First-principles data

Y-Ru-Bi compound YRuBi (F-43m), (110) face, d_slab = 4.7 Å | GGA-PBE | surface energy: 0.80 J/m2
HfSSe (P-3m1), sheet, number of layers: 2 | PBE+D3(BJ) | ionization potential: 5.68 eV
LaTaN2O (Fmmm) | GGA-PBEsol | calculated widest gap near the Fermi level: 0.588 eV | calculated gap between filled and empty levels: 0.588 eV [experiment: LaTaN2O (alloy, C2/m): band gap = 1.9 eV (optical measurement)]
Ti3Si3N8 (P-6), Al substituting for Ti, 1 in 6 | GGA-PBEsol (remark: doubtful: the moment doesn't fit the electron count, so bands are partly filled on this k-mesh) | net spin moment of the cell: 0.847 μB | largest spin moment on one atom: 0.122 μB
ordered Ge0.5Si0.5O2 (P2/c), (001) face, d_slab = 9.3 Å | HSE03 | ionization potential: 8.61 eV
ditantalum pentoxide (Cmmm), (010) face, d_slab = 13.0 Å | HSE06@PBE | electron affinity: 4.03 eV [experiment: Ta2O5 (phase not stated): electron affinity = 3.3 eV]
TaMoC2 (P-6m2) | MACE-MPA-0 (machine-learned potential) | volume: 11.0 Å³/atom
D022 Pd3V | CHGNet 0.3.0 (machine-learned potential) | volume: 14.8 Å³/atom [experiment: volume = 14.34 Å³/atom (diffraction)]
thallium yttrium sulfide (TlYS2) (R-3m), (11-20) face, d_slab = 7.9 Å | WC | ionization potential: 4.80 eV
Cd2Sn3O8 (C2/m), (110) surface, 10.9 Å film | PBE0@PBE | calculated smallest direct gap: 3.361 eV
anatase hafnium(IV) oxide | MACE-MPA-0 (machine-learned potential) | volume: 14.2 Å³/atom [experiment: HfO2 (P21/c): volume = 11.53 Å³/atom (diffraction)]
orthorhombic CaCl2 (Pnnm), (001) surface, 8.2 Å film | GGA-PBEsol | ionization potential: 7.16 eV
LaYO3 (P3m1), (11-20) surface, 5.7 Å film | GGA-PBEsol | ionization potential: 3.89 eV
cadmium zinc telluride (Cd2ZnTe3) (C2) | HSE06@PBE | calculated band gap: 1.64 eV
AlGaNP (Cm), (010) face, d_slab = 3.5 Å | WC | ionization potential: 5.73 eV
CsCl-type YMg, (110) face, d_slab = 10.8 Å | GGA-PBE | surface energy: 0.96 J/m2
ordered MoS1.5Te0.5, sheet | PBE0@PBE (remark: doubtful) | ionization potential: 5.59 eV
Heusler Zn2AgAu | BLYP | density of states within about 0.4 eV of the Fermi level: 0.248 states/eV per atom
ordered In0.8Al0.2As0.4Sb0.6 (Cm) | GGA-PBEsol | bulk modulus: 49 GPa
hafnium(IV) chloride (P-1) | HSE06@PBE | calculated widest gap near the Fermi level: 5.449 eV | calculated gap between filled and empty levels: 5.449 eV
ordered W0.5Mo0.5SSe (Cm), sheet, number of layers: 3 | LDA | electron affinity: 4.33 eV
cesium iron sulfide (CsFeS2) (Imm2), N substituting for S (N_S) (6-fold site), substituted fraction x = 1/16 | vdW-DF-C09 | net spin moment of the cell: 1 μB | largest spin moment on one atom: 2.982 μB
rock-salt magnesium monoxide, (001) face, d_slab = 8.4 Å | vdW-DF-cx | ionization potential: 5.07 eV [experiment: MgO (Fm-3m): ionisation energy = 6.7 eV (MIES)]
InAl3As4 (Cm) | GGA-PBE (remark: doubtful: it includes the strain energy of another functional's geometry) | formation energy: -0.42 eV/atom